PET-MAD-S 1.6 (machine-learned potential) run on SnIn3Ag3Sb [Pm, no. 6] finished: volume = 24 Å³/atom
PBE run on CrIrO4 [Cmmm, no. 65] (remark: not the ground state) finished: volume = 10 Å³/atom
PBE run on SnMgO2 [R3m, no. 160] finished: volume = 15 Å³/atom
r²SCAN run on AlB2-type MoB2, -3% biaxial strain in the (0001) plane finished: volume = 8 Å³/atom [lab value: unstrained MoB2 (P6/mmm): volume 8.14 Å³/atom (diffraction)]
LDA run on InBNAs [P3m1, no. 156] (remark: doubtful) finished: density of states within about 0.2 eV of the Fermi level = 0.297 states/eV per atom, mean Fermi velocity = 8.356 10⁵ m/s
HSE06 run on C40 CrSi2 finished: calculated band gap = 1.4 eV [lab value: band gap 0.36 eV (single crystal, indirect, optical)]
PBE run on AlGa2P3 [Imm2, no. 44], +4.5% shear strain between [001] and [100] finished: calculated smallest direct gap = 1.762 eV
PBE run on NaAuTe4 [P2/c, no. 13], at 2 GPa finished: volume = 31 Å³/atom
PBEsol run on BiNaS2 [R-3m, no. 166], +3% uniaxial strain along [11-20], other dimensions held finished: energy relative to the unstrained cell = 5.604 meV/atom, uniaxial stress, positive in tension = 2.546 GPa
revTPSS run on W2RuIrO8 [Cmm2] (remark: doubtful: it includes the strain energy of another functional's geometry) finished: formation energy = -1.3 eV/atom
PBE+U run on FeMgF5 [C2/c, no. 15] finished: magnetic moment = 0.0 μB/atom
MACE-MPA-0 (machine-learned potential) run on In2Cd3GeO8 [Cm, no. 8] (remark: without LO-TO splitting) finished: highest zone-center phonon = 677 cm-1
PBE run on cubic perovskite CsCaCl3 [Pm-3m] finished: shear modulus (Hill average) = 13.46 GPa, Young's modulus (Hill average) = 34.06 GPa, elastic constant C11 = 51.27 GPa, elastic constant C12 = 10.62 GPa, elastic constant C44 = 10.16 GPa
EAM (force field) run on Mo3W3Ta [Cm, no. 8], +1% biaxial strain in the (001) plane finished: volume = 16 Å³/atom
PBE run on KIn2CP [P4mm], -2.25% biaxial strain in the (110) plane, other dimensions held finished: energy relative to the unstrained cell = 7.323 meV/atom, mean in-plane stress, positive in tension = -2.019 GPa
r²SCAN run on theta-CuGa2 [P4/mmm], +4.5% biaxial strain in the (001) plane, other dimensions held (remark: doubtful) finished: energy relative to the unstrained cell = 30.06 meV/atom